First-principles data

In2Pt2CdMg (P-4m2, tetragonal) by rMS-RPBEl (remark: doubtful: it includes the strain energy of another functional's geometry) => ΔHf -0.5 eV/atom
TiTaSi (I4/mmm, tetragonal) by r2SCAN-L => theoretical band gap 0.0 eV
MoSrF6 (P312, trigonal), -0.8% biaxial strain in the (11-20) plane by N12-SX => highest spin magnetic moment among all atomic sites 1.718 Bohr magnetons
Mg2LaNbO6 (R3) by WC (remark: doubtful: it includes the strain energy of another functional's geometry) => ΔHf -3.0 eV/atom
In2Cu2S3Te (C2, monoclinic), +2.4% shear strain between [100] and [010] by PET-MAD-S 1.6+D3(BJ) (machine-learned potential) (remark: without LO-TO splitting) => highest-frequency Γ mode without LO–TO splitting 312 cm^-1
TlCs4I4Cl (I4, tetragonal) by DFT-PBEsol => arithmetic mean of the Voigt and Reuss shear moduli 4.63 GPa, aggregate Young's modulus Y (VRH) 12.16 GPa, elastic constant C11 24.62 GPa, elastic constant C12 7.06 GPa, elastic constant C13 2.84 GPa, elastic constant C33 23.35 GPa
LuOH (R-3m, rhombohedral) by DFT (LDA) => theoretical lowest direct bandgap 3.291 eV
Sn2Si2Ge (R3m), -2.4% uniaxial strain along [0001] by PET-OMat-S (machine-learned potential) => E_strained − E_unstrained 5.036 meV/atom, longitudinal stress in uniaxial tension (+) or compression (−) -2.495 GPa
GaY3O6 (Cmc21, orthorhombic), at 8 GPa by SevenNet-l3i5 (machine-learned potential) => V/N 13 Å³ per atom
Rh2Ta (Cmmm, orthorhombic), +1.6% biaxial strain in the (001) plane by r2SCAN-L => theoretical band gap 0.0 eV
magnesium germanium nitride (R3m, rhombohedral) by r2SCAN50 => theoretical band gap 4.7 eV; vs experimental value: MgGeN2 (Pna21): band gap 4.28 eV (film, optical transmittance)
In5NP3As (Imm2) by SevenNet-l3i5 (machine-learned potential) => ΔHf -0.1 eV/atom
AlScN2 (P2/m, monoclinic) by DFT-r2SCAN => V/N 10 Å³ per atom
Sr2AsI (R-3m, rhombohedral), +3% uniaxial strain along [1-100], other dimensions held by evGW0@r2SCAN => theoretical lowest direct bandgap 2.833 eV
cotunnite-type strontium hydride by DFT-PBEsol => arithmetic mean of the Voigt and Reuss shear moduli 26.04 GPa, aggregate Young's modulus Y (VRH) 64.43 GPa, Voigt-Reuss-Hill Poisson ratio ν_VRH 0.237, vL (polycrystal) 4.665 km s⁻¹, aggregate shear-wave velocity VS 2.739 km s⁻¹
Ag5Sr (F-43m, cubic) by DFT-HSE06 => softest optical mode frequency at q = 0 (negative if unstable) 48.15 cm^-1
ZrNiSi (Imma) by rev-vdW-DF2 => D(E) averaged from about 0.2 eV below to about 0.2 eV above EF 0.950 states/eV per atom
PtPd5Ta4 (Cmmm, orthorhombic) by rev-vdW-DF2 => ΔHf -0.4 eV/atom
α-Bi2SeO5 (Aem2, orthorhombic), +4.5% biaxial strain in the (001) plane, other dimensions held by M06-HF => theoretical lowest direct bandgap 10.64 eV
ZrSi2C3 (Imm2, orthorhombic), +1.5% uniaxial strain along [010] by DFT-HSE06 => theoretical lowest direct bandgap 1.057 eV, E_strained − E_unstrained 1.731 meV/atom, longitudinal stress in uniaxial tension (+) or compression (−) 3.046 GPa
PdRh2Nb (P4/mmm, tetragonal) by LAK => V/N 16 Å³ per atom
PbBiVO5 (P-1), -1% uniaxial strain along [001] by DFT-PBEsol => theoretical band gap 2.7 eV
Y2CoPtB (P4/mmm), -1.5% biaxial strain in the (110) plane by DFT-r2SCAN => softest optical mode frequency at q = 0 (negative if unstable) -50.05 cm^-1
Nb2TaTi (Pmmm, orthorhombic) by DFT-PBEsol (remark: without LO-TO splitting) => highest-frequency Γ mode without LO–TO splitting 224 cm^-1
RbBrF2 (R-3m, rhombohedral), -2.25% biaxial strain in the (0001) plane, other dimensions held by vdW-DF-cx (remark: without LO-TO splitting) => highest-frequency Γ mode without LO–TO splitting 466 cm^-1
InCdTlI5Br (P1, triclinic) by MACE-MPA-0 (machine-learned potential) => aggregate shear-wave velocity VS 0.899 km s⁻¹, Debye characteristic temperature from elastic data 85.71 K
WRb3S4 (I-43m, cubic) by DFT-r2SCAN => D(E) averaged from about 0.4 eV below to about 0.4 eV above EF 0.568 states/eV per atom, highest Γ-point phonon frequency of the simulation cell 429.6 cm^-1
P2Sb2S3 (R-3m) by TASK => D(E) averaged from about 0.2 eV below to about 0.2 eV above EF 0.220 states/eV per atom
AlZnY2 (P4/mmm, tetragonal) by DFT-PBEsol => ΔHf -0.4 eV/atom
Rb2GeSeTe (P21/m), on the lattice of K2GeSeTe by optB88-vdW => theoretical band gap 0.9 eV
Zn2Si2SbAs3 (C2, monoclinic) by DFT-PBEsol => ΔHf -0.1 eV/atom
Ti6Ga2C (P-62m) by DFT-PBEsol => V/N 14 Å³ per atom